crystal	space group	case	functional	remark	result	observed
CuPS3	P42/mnm	-	hybrid DFT (HSE06)	-	V/N 22.0 Å3/atom	-
FeB	P-6m2	+0.75% biaxial strain in the (11-20) plane	DFT (r2SCAN)	-	lattice strain perpendicular to the (112̄0) planes -0.549 %	-
CuIr₃	Cmmm, no. 65	uniaxially strained by +1.2% along [100]	DFT (PBEsol)	without LO-TO splitting	top zone-centre optical mode 216 cm-1	-
Ca₂Al₃	Fdd2, no. 43	-	DFT (PBEsol)	-	lowest zone-center optical phonon frequency (negative if imaginary) 113.5 cm-1; dimensionless electron–phonon coupling λel-ph 0.327; mean free path of electrons at 300 K 5.563 nm	-
Tl2SBr5Cl	I4mm	-	optPBE-vdW	-	V/N 30.7 Å3/atom	-
BaSr2In3Sn3H3	R3	-	DFT (PBEsol)	doubtful	low-frequency dielectric constant 26.0	-
Mg₂SnTe₃	Immm, no. 71	-	PET-OMAD-S (machine-learned potential)	-	V/N 27.5 Å3/atom	-
LaThN2I	P21/m	-	HISS+SOC	-	calculated electronic band gap 3.30 eV	-
Hf₂ZrNi₄Sb₄	I4̄2m, no. 121	-	DFT (PBEsol)	-	electron effective mass m* 1.11 mₑ	-
LaInSb₂Te₆	Imm2, no. 44	-	DFT (r2SCAN)	without LO-TO splitting	top zone-centre optical mode 147 cm-1	-
ST12 Ge	-	(001) in-plane biaxial strain of -1.5%	GFN1-xTB (tight binding)	-	V/N 22.0 Å3/atom	unstrained Ge (P43212): volume = 20.45 Å³/atom (diffraction)
SrCaSn₃O₈	Cm, no. 8	-	rigid-ion Morse (force field)	-	isotropic aggregate VS 2.843 km/s; Debye temperature ΘD from the average sound velocity 388.2 K	-
rutile VO₂	P4₂/mnm, no. 136	-	DFT (PBEsol)	-	lowest zone-center optical phonon frequency (negative if imaginary) -245.3 cm-1	-
TiSiC₂	P4̄m2, no. 115	uniaxially strained by +1% along [001]	hybrid DFT (HSE06)	-	calculated min. direct gap 0.994 eV	-
SrPdCd	P-6m2	-	DFT (PBEsol)	-	basal-plane ρλ 13.59 10⁻¹⁶ Ω m²; ρλ product along [001] 23.68 10⁻¹⁶ Ω m²; Poisson's ratio (Voigt–Reuss–Hill average) 0.367; longitudinal sound velocity vl (polycrystalline) 3.177 km/s; isotropic aggregate VS 1.458 km/s; Debye temperature ΘD from the average sound velocity 166.2 K	-
TiWCoPt	Pmmm, no. 47	-	hybrid DFT (HSE06)	-	calculated electronic band gap 0.00 eV	-